Computed values

When Mo3Co2NiSi3 (P3m1) (+1% uniaxial strain along [1-100]) is calculated with DFT-r2SCAN, the electronic density of states near the Fermi level (within about 0.2 eV) is 0.524 states/eV per atom, the total energy per atom referenced to zero strain is 0.334 meV atom⁻¹ and the uniaxial stress (tension positive) is 0.953 GPa.

When HfPd4Al3 (R-3m) is calculated with r2SCAN-L, the electronic density of states near the Fermi level (within about 0.2 eV) is 0.480 states/eV per atom.

We ran optB88-vdW on ordered Ta₀.₆Nb₀.₄C (Immm) (+2.25% biaxial strain in the (010) plane, other dimensions held) and found that its electronic density of states near the Fermi level (within about 0.2 eV) is 0.362 states/eV per atom.

We ran LDA (VWN) on Hf2Ir (I4/mcm) and found that its electronic density of states near the Fermi level (within about 0.2 eV) is 0.903 states/eV per atom.

We ran WC on V5Al (C2/m) and found that its electronic density of states near the Fermi level (within about 0.2 eV) is 1.290 states/eV per atom.

When C1 Ge1 Si2 (Pmc2₁) (-1% biaxial strain in the (100) plane) is calculated with DFT-r2SCAN, the electronic density of states near the Fermi level (within about 0.2 eV) is 0.053 states/eV per atom, the total energy per atom referenced to zero strain is 3.147 meV atom⁻¹ and the ⟨σ∥⟩ (tension positive) is -3.386 GPa.

We ran r2SCAN+rVV10 on Sr₂NiAg intermetallic (P6₃/mmc) (on the lattice of Sr2NiCu) and found that its electronic density of states near the Fermi level (within about 0.2 eV) is 0.747 states/eV per atom.

When TiWNiAl₅ intermetallic (P2) (+3% uniaxial strain along [010]) is calculated with BEEF-vdW, the electronic density of states near the Fermi level (within about 0.2 eV) is 0.654 states/eV per atom, the total energy per atom referenced to zero strain is 10.49 meV atom⁻¹ and the uniaxial stress (tension positive) is 7.265 GPa.

When C2 Si1 V1 (R3m) is calculated with DFT-r2SCAN, the electronic density of states near the Fermi level (within about 0.2 eV) is 0.488 states/eV per atom and the average Fermi velocity is 2.654 10⁵ m/s.

We ran DFT-r2SCAN on La3 Sb2 Te1 (P-3m1) and found that its electronic density of states near the Fermi level (within about 0.2 eV) is 0.368 states/eV per atom, its arithmetic mean of the Voigt and Reuss shear moduli is 31.47 GPa, its VRH Young's modulus is 79.44 GPa, its elastic constant C11 is 96.26 GPa, its elastic constant C12 is 29.52 GPa and its elastic constant C13 is 42.16 GPa.

When the hafnium platinum telluride HfPtTe₄ (P2/m) (on the lattice of TiPtTe4) is calculated with r2SCAN+D3(BJ), the electronic density of states near the Fermi level (within about 0.2 eV) is 0.329 states/eV per atom.

We ran optPBE-vdW on the ruthenium cobalt silicide Ru₂CoSi (F-43m) and found that its electronic density of states near the Fermi level (within about 0.2 eV) is 1.410 states/eV per atom, its average Fermi velocity is 2.072 10⁵ m/s, its spin polarization ratio near the Fermi energy is -10.37 % and its highest spin moment of any atom is 1.384 μ_B.

We ran DFT-HSE06 on SrScNi₂Ga₂ intermetallic (P-3m1) (on the lattice of SrScPt2Ga2) (remark: doubtful: a control may not isolate what it is meant to, or may not be quite as described) and found that its electronic density of states near the Fermi level (within about 0.2 eV) is 0.435 states/eV per atom, its arithmetic mean of the Voigt and Reuss shear moduli is 30.29 GPa, its VRH Young's modulus is 75.57 GPa, its elastic constant C11 is 122.4 GPa, its elastic constant C12 is 36.57 GPa and its elastic constant C13 is 17.65 GPa.

When the manganese iron cobalt carbide Mn₂FeCoC₄ (I-4) (-3.6% uniaxial strain along [001]) is calculated with DFT-PBEsol, the electronic density of states near the Fermi level (within about 0.2 eV) is 0.462 states/eV per atom, the spin polarization ratio near the Fermi energy is -84.33 %, the highest spin moment of any atom is 0.637 μ_B, the total energy per atom referenced to zero strain is 6.629 meV atom⁻¹ and the uniaxial stress (tension positive) is -5.803 GPa.

Experimentally, unstrained Fe3Sn (P63/mmc) has an ordered moment of 2.2 μB (for Fe, saturation magnetisation). We ran DFT-HSE06 on Fe₃Sn intermetallic (P6₃/mmc) (+1% biaxial strain in the (10-10) plane, other dimensions held) and found that its electronic density of states near the Fermi level (within about 0.2 eV) is 0.324 states/eV per atom, its spin polarization ratio near the Fermi energy is -25.94 % and its highest spin moment of any atom is 3.091 μ_B.

When S1 Se2 Te3 Zr3 (P3m1) (on the lattice of Pt3SSe2Te3) is calculated with BEEF-vdW, the electronic density of states near the Fermi level (within about 0.2 eV) is 0.246 states/eV per atom.

We ran WC on Ba₂PdCu₃Ga₄ intermetallic (P-4m2) and found that its electronic density of states near the Fermi level (within about 0.2 eV) is 0.517 states/eV per atom.

We ran vdW-DF-cx on As1 Cu1 Nb6 P1 (P-6) (+1.2% biaxial strain in the (0001) plane) and found that its electronic density of states near the Fermi level (within about 0.2 eV) is 0.909 states/eV per atom.

When MoAl₂ intermetallic (I4/mmm) (on the lattice of CoAl2) is calculated with DFT-HSE06, the electronic density of states near the Fermi level (within about 0.2 eV) is 0.679 states/eV per atom and the average Fermi velocity is 3.912 10⁵ m/s.

We ran DFT-HSE06 on Zr₂VW₃ intermetallic (P4/mmm) and found that its electronic density of states near the Fermi level (within about 0.2 eV) is 1.089 states/eV per atom.

We ran HSEsol on Co₂CuAl₄ intermetallic (C2/m) and found that its electronic density of states near the Fermi level (within about 0.2 eV) is 0.279 states/eV per atom, its spin polarization ratio near the Fermi energy is -20.18 % and its highest spin moment of any atom is 1.649 μ_B.

We ran DFT-HSE06 on FeIr₄In₃ intermetallic (P4/mmm) and found that its electronic density of states near the Fermi level (within about 0.2 eV) is 0.280 states/eV per atom, its spin polarization ratio near the Fermi energy is -29.75 % and its highest spin moment of any atom is 3.764 μ_B.

When Hf₅Mn₃ intermetallic (P4/mmm) is calculated with vdW-DF3-opt1, the electronic density of states near the Fermi level (within about 0.2 eV) is 1.294 states/eV per atom.

We ran DFT-r2SCAN on Co2Cu4Al (C2/m) (-3% biaxial strain in the (001) plane, other dimensions held) and found that its electronic density of states near the Fermi level (within about 0.2 eV) is 0.604 states/eV per atom, its spin polarization ratio near the Fermi energy is -49.59 % and its highest spin moment of any atom is 1.380 μ_B.

When the hafnium titanium molybdenum sulfide HfTiMoS₆ (R3) is calculated with mBEEF, the electronic density of states near the Fermi level (within about 0.2 eV) is 0.319 states/eV per atom, the spin polarization ratio near the Fermi energy is 99.73 % and the highest spin moment of any atom is 1.630 μ_B.

We ran DFT-PBEsol on MgNb3Ir2NiIn2 (Amm2) and found that its electronic density of states near the Fermi level (within about 0.2 eV) is 0.519 states/eV per atom, its arithmetic mean of the Voigt and Reuss shear moduli is 77.19 GPa, its VRH Young's modulus is 203.1 GPa, its isotropic Poisson ratio (VRH) is 0.316, its longitudinal sound velocity vl (polycrystalline) is 5.094 km/s and its shear sound speed (polycrystalline) is 2.645 km/s.

When Co₂NiPt₃ intermetallic (P3m1) is calculated with DFT (LDA), the electronic density of states near the Fermi level (within about 0.2 eV) is 1.151 states/eV per atom, the spin polarization ratio near the Fermi energy is -62.50 % and the highest spin moment of any atom is 1.906 μ_B.

We ran DFT-PBEsol on Pt8Ag (I4/mmm) and found that its electronic density of states near the Fermi level (within about 0.2 eV) is 1.130 states/eV per atom, its elastic constant C11 is 262.1 GPa, its elastic constant C12 is 271.2 GPa, its elastic constant C13 is 195.2 GPa, its elastic constant C33 is 487.9 GPa and its elastic constant C44 is 101.8 GPa.

We ran HISS on As1 C2 Cu1 Mn4 (P-6m2) and found that its electronic density of states near the Fermi level (within about 0.2 eV) is 0.284 states/eV per atom, its spin polarization ratio near the Fermi energy is 37.62 % and its highest spin moment of any atom is 3.924 μ_B.

We ran LAK on CoFe₃PtNi intermetallic (Pm) and found that its electronic density of states near the Fermi level (within about 0.2 eV) is 0.501 states/eV per atom, its spin polarization ratio near the Fermi energy is -57.29 % and its highest spin moment of any atom is 3.033 μ_B.

We ran DFT-PBEsol on NaFeBi2O6 (R3) and found that its electronic density of states near the Fermi level (within about 0.2 eV) is 0.310 states/eV per atom, its spin polarization ratio near the Fermi energy is 69.03 % and its highest spin moment of any atom is 3.834 μ_B.

We ran DFT (LDA) on NbNi₅ intermetallic (F-43m) and found that its electronic density of states near the Fermi level (within about 0.2 eV) is 0.757 states/eV per atom.